Simulation summary

KLaZr2O6 [P4/mmm]; DFT-PBE; length of lattice vector a 4.140 Å; lattice parameter c 8.375 Å; theoretical density 5.280 g/cm^3; mean nearest-neighbour (NN) spacing 2.239 Å
Cd4CuP3 [P-6m2, hexagonal], at 1 GPa; DFT-PBEsol; length of lattice vector a 4.579 Å; lattice parameter c 8.546 Å; theoretical density 6.486 g/cm^3; mean nearest-neighbour (NN) spacing 2.590 Å; mean P-site bond distance (CN = 8) 2.727 Å
TiVO4 [P-421m], +0.5% biaxial strain in the (001) plane; DFT-PBEsol; length of lattice vector a 4.584 Å; lattice parameter c 5.751 Å; theoretical density 4.474 g/cm^3; mean nearest-neighbour (NN) spacing 1.898 Å; shortest O nearest-neighbour distance 1.874 Å; maximum first-shell O–neighbour separation r_max 1.985 Å
AlCdZr4C2 [P-6m2, hexagonal], +1.5% biaxial strain in the (0001) plane; DFT-PBE; length of lattice vector a 3.371 Å; lattice parameter c 14.84 Å; theoretical density 6.007 g/cm^3; mean nearest-neighbour (NN) spacing 2.516 Å; shortest Cd nearest-neighbour distance 3.224 Å; maximum first-shell Cd–neighbour separation r_max 3.371 Å
Ga3CoDy [Pm-3m, cubic]; DFT-PBE; length of lattice vector a 6.319 Å
NiCoGeSi [Pmm2, orthorhombic], -2% biaxial strain in the (100) plane; DFT-r2SCAN; length of lattice vector a 3.074 Å; b lattice parameter 3.293 Å; lattice parameter c 4.668 Å; theoretical density 7.671 g/cm^3; mean nearest-neighbour (NN) spacing 2.306 Å; shortest Co nearest-neighbour distance 2.325 Å
V2LiO4 [Imma, orthorhombic]; PBE+U; length of lattice vector a 5.862 Å; b lattice parameter 5.976 Å; lattice parameter c 8.411 Å
MnCd2OF4 [Cmcm, orthorhombic]; PBE+U; length of lattice vector a 4.347 Å; b lattice parameter 11.32 Å; lattice parameter c 10.84 Å
cubic lithium niobate; DFT-PBEsol; length of lattice vector a 3.924 Å; theoretical density 4.064 g/cm^3; mean nearest-neighbour (NN) spacing 2.124 Å; shortest Nb nearest-neighbor distance 1.962 Å [experimental value: LiNbO3 (trigonal 3m, R3c): density = 4.64 g/cm³ (single crystal)]
tetragonal diplatinum silicide; DFT-PBE; length of lattice vector a 3.968 Å; lattice parameter c 6.018 Å; theoretical density 14.66 g/cm^3; mean nearest-neighbour (NN) spacing 2.490 Å; shortest Si nearest-neighbour distance 2.490 Å; maximum first-shell Si–neighbour separation r_max 2.490 Å [experimental value: a = 3.933, c = 5.91 Å (α, ZrH2 type, at 34 at.% Si), density = 16.268 g/cm³ (X-ray)]
ZnCaO2 [P-4m2, tetragonal], +0.75% biaxial strain in the (001) plane; DFT-PBEsol; length of lattice vector a 3.848 Å; lattice parameter c 3.472 Å; theoretical density 4.440 g/cm^3; mean nearest-neighbour (NN) spacing 2.067 Å; shortest O nearest-neighbour distance 2.004 Å; maximum first-shell O–neighbour separation r_max 2.255 Å
neodymium cuprate [I4/mmm, tetragonal], -1.5% biaxial strain in the (001) plane; DFT-PBEsol; length of lattice vector a 3.834 Å; lattice parameter c 11.86 Å; theoretical density 7.927 g/cm^3; mean nearest-neighbour (NN) spacing 2.125 Å; shortest Nd nearest-neighbour distance 2.282 Å; maximum first-shell Nd–neighbour separation r_max 2.580 Å [experimental value: unstrained Nd2CuO4 (tetragonal, I4/mmm): a = 3.942, c = 12.165 Å (ceramic, 298 K, powder X-ray diffraction), density = 7.3 g/cm³]
Zn3MgO4 [P3m1, trigonal]; DFT-r2SCAN; length of lattice vector a 3.251 Å; lattice parameter c 10.37 Å; theoretical density 4.978 g/cm^3; mean nearest-neighbour (NN) spacing 1.973 Å; shortest Zn nearest-neighbour distance 1.974 Å; maximum first-shell Zn–neighbour separation r_max 1.988 Å
Nb2SSe3 [P-6m2, hexagonal], +1% biaxial strain in the (0001) plane; PBE+D3(BJ); length of lattice vector a 3.432 Å; lattice parameter c 24.66 Å; theoretical density 6.005 g/cm^3; mean nearest-neighbour (NN) spacing 2.559 Å; shortest Se nearest-neighbour distance 2.596 Å; maximum first-shell Se–neighbour separation r_max 2.615 Å
Al2SnO5 [P-1], -1.6% biaxial strain in the (001) plane; DFT-PBE; length of lattice vector a 5.737 Å; b lattice parameter 7.445 Å; lattice parameter c 8.586 Å; theoretical density 4.860 g/cm^3; mean nearest-neighbour (NN) spacing 1.896 Å; shortest O nearest-neighbour distance 1.875 Å
AuBr [P42/ncm], -1.2% biaxial strain in the (001) plane; PBE+D3(BJ); length of lattice vector a 4.155 Å; lattice parameter c 12.53 Å; theoretical density 8.500 g/cm^3; mean nearest-neighbour (NN) spacing 2.492 Å; shortest Br nearest-neighbour distance 2.492 Å; maximum first-shell Br–neighbour separation r_max 2.492 Å [experimental value: unstrained AuBr (P42/ncm): a = 4.296, c = 12.146 Å (diffraction); unstrained AuBr (tetragonal): density = 7.955 g/cm³]